First-principles data

Crystal	Symmetry	System	experimental value	Functional	Remark	Result
GaTi$_3$	Pm$\bar{3}$n, #223	-	-	DFT (PBEsol)	-	incompressibility 127 GPa
hcp iron	P6$_3$/mmc, #194	-	-	PBEsol+SOC	-	density of states N(E) averaged over approximately E$_F$ ± 0.4 eV 1.284 states/eV per atom
F$_2$NiO$_2$	P$\bar{1}$, #2	-	-	r²SCAN+rVV10	-	formation enthalpy -1.18 eV atom⁻¹
Fe$_6$In$_5$Pb	Immm, #71	-	-	PET-OMat-S (machine-learned potential)	-	mean atomic volume 18.5 A^3/atom
PtSbSe	Pmn21	-	-	DFT (r2SCAN)	-	mean atomic volume 22.6 A^3/atom
niobium diselenide	P4$_2$/mnm, #136	P = 2.5 GPa	-	hybrid DFT (HSE06)	without LO-TO splitting	top zone-centre optical mode 302 1/cm
HfZn$_3$	Pm$\bar{3}$m, #221	-	-	hybrid DFT (HSE06)	doubtful: it includes the strain energy of another functional's geometry	formation enthalpy -0.17 eV atom⁻¹
In5Ga2N5As2	R3m	at 3 GPa	-	SevenNet-0 (machine-learned potential)	without LO-TO splitting	top zone-centre optical mode 543 1/cm
Al$_2$Co$_3$Ge	Cmmm, #65	-	-	PBEsol+SOC	-	magnetic moment 0.22 Bohr magnetons per atom
InNb$_3$	P4/mmm, #123	-	InNb3 (Pm-3n): volume 18.64 Å³/atom (diffraction)	DFT (PBEsol)	-	mean atomic volume 18.4 A^3/atom
AlH$_3$Na$_3$Sb$_3$Sc$_2$	R3, #146	-	-	DFT (PBEsol)	doubtful: the cell is unstable against strain in DFT	single-crystal elastic constant C11 56.05 GPa; single-crystal elastic constant C12 61.04 GPa; single-crystal elastic constant C13 15.92 GPa; single-crystal elastic constant C33 59.40 GPa; single-crystal elastic constant C44 9.37 GPa
tetragonal Mn₈B₃C	P422, tetragonal	-	-	DFT (LDA)	doubtful: it includes the strain energy of another functional's geometry	energy of mixing ΔE$_{mix}$ (reference states: Mn$_2$B and Mn$_2$C, both in space group I4/mcm) -49.43 meV atom⁻¹